First-principles data

1. monoclinic ordered Ge1.5Si1.5N4 (space group C2), (010) plane strained biaxially by +1.5%: PBE E_strained − E_unstrained 4.240 meV per atom, ⟨σ∥⟩ (tension positive) 4.587 GPa
2. half-Heusler DyPtBi: r²SCAN total magnetic moment per atom 1.63 μB/atom
3. wurtzite InSb (space group P63mc): PBEsol mass density 5.673 g/cm³, avg. NN distance rNN 2.821 angstrom, a-axis length 4.598 angstrom, cell parameter along the c axis 7.566 angstrom, mean Sb-site bond distance (CN = 4) 2.823 angstrom [experimental value: InSb (P63mc): a = 4.571, c = 7.522 Å (nanostructure, X-ray diffraction); InSb (zincblende, F-43m): density = 5780 kg/m³, or 5.78 g/cm³ (298 K)]
4. orthorhombic ordered Hf0.25Zr0.75O2 (space group Amm2): r²SCAN calculated minimum vertical band gap 4.737 eV
5. hexagonal TiCo6Ge3Si3 (space group P-6m2): MS2 average DOS within approximately ±0.4 eV of the Fermi level 0.492 states/eV per atom
6. orthorhombic ordered Ge0.5Si0.5O2 (space group Cmmm), uniaxially strained by +2.4% along [001]: PBE+D3(BJ) calculated minimum vertical band gap 2.876 eV
7. hexagonal WSeTe (space group P-6m2), (0001) plane strained biaxially by +2%: PBE+D3(BJ) (remark: doubtful) effective mass of electrons 0.44 m0
8. Na3OCl (space group Pm-3m): PBE hole eff. mass (directional harmonic avg.) 1.749 m0
9. trigonal ordered W0.5Mo0.5Se1.5Te0.5 (space group P3m1), uniaxially strained by -1.6% along [0001]: PBE+D3(BJ) a-axis length 3.335 angstrom, cell parameter along the c axis 12.80 angstrom, mass density 8.675 g/cm³, avg. NN distance rNN 2.564 angstrom, minimum first-shell coordination distance d_min of Mo 2.526 angstrom, d_max from Mo to its first coordination shell 2.700 angstrom
10. orthorhombic ordered LaNiGa1.5Al0.5 (space group Amm2), (010) plane strained biaxially by +1.5%: PBEsol mean atomic volume 19.8 A^3/atom
11. CsCl-type cesium iodide, at a pressure of 2 GPa: PBEsol hole eff. mass (directional harmonic avg.) 0.798 m0
12. monoclinic ordered YSc0.5In0.5N2 (space group P2/m), (001) plane strained biaxially by -0.8%: LDA hole eff. mass (directional harmonic avg.) 0.406 m0, E_strained − E_unstrained 2.124 meV per atom, ⟨σ∥⟩ (tension positive) -3.367 GPa
13. rhombohedral ScSbSe2Te (space group R3m): PBE+D3(BJ) heat of formation -0.82 eV atom⁻¹
14. Al4Zr2C5 (space group R-3m), +0.75% biaxial strain in the (0001) plane: TPSS average DOS within approximately ±0.4 eV of the Fermi level 0.170 states/eV per atom
15. Lu4NiCd (space group F-43m): r²SCAN calculated bandgap 0.00 eV
16. tetragonal ordered Ba0.5Sr0.5TiO3 (space group P4/mmm): PBE0 calculated bandgap 4.01 eV [experimental value: Ba0.5Sr0.5TiO3 (alloy, Pm-3m): band gap = 3.46 eV (film, optical absorption edge)]
17. TiO2-II (space group Pbcn), -0.8% uniaxial strain along [001]: optB88-vdW (remark: doubtful: the differences between the cells may be largely numerical noise or rounding) effective mass of electrons 2.08 m0 [experimental value: unstrained TiO2 (anatase, I41/amd): electron mass = 1 m_e (smallest effective mass, slightly oxygen-deficient)]
18. rhombohedral ordered Cd0.5Hg0.5S0.5Se0.5 (space group R3m), (0001) plane strained biaxially by -2%: revPBE mean atomic volume 27.8 A^3/atom
19. monoclinic Cd3SSe2 (space group Cm): Stillinger-Weber (force field) relative energy E_rel (reference: Imm2 ordering) 1.254 meV per atom
20. monoclinic InGaAl4N6 (space group Cm), uniaxially strained by -1.5% along [100]: PBEsol E_strained − E_unstrained 2.190 meV per atom, uniaxial stress (tension positive) -3.999 GPa
21. Ga3AlP2Sb2 (space group Pmm2): HSE06@PBE (remark: doubtful: the step to a band edge, which was taken from another method's bands, may not hold here) calculated minimum vertical band gap 0.886 eV
22. hexagonal manganese selenide (space group P6_3/mmc), at a pressure of 16 GPa: r²SCAN (remark: not the ground state; doubtful: it relaxed to a cell whose proportions differ from the given one's by over 8%) lowest zone-centre optic mode frequency (negative when imaginary) 162.5 cm^-1
23. tetragonal WNi (space group P4/mmm), (001) plane strained biaxially by -1.6%: LDA average DOS within approximately ±0.2 eV of the Fermi level 0.927 states/eV per atom, average Fermi velocity 4.378 10⁵ m/s, E_strained − E_unstrained 6.178 meV per atom, ⟨σ∥⟩ (tension positive) -5.419 GPa
24. B2 RhMn: PBEsol elastic stiffness c44 123.6 GPa, largest on-site spin moment 3.391 μ_B, Poisson's ratio (Voigt–Reuss–Hill average) 0.300, aggregate compressional wave velocity VP 5.831 km s⁻¹, transverse wave speed cT in a polycrystalline solid 3.115 km s⁻¹, Debye temperature derived from elastic moduli 436.7 K [experimental value: RhMn (tetragonal CuAu (L1_0) type, P4/mmm): ordered moment = 2.3 μB (for Mn, 77 K, neutron diffraction)]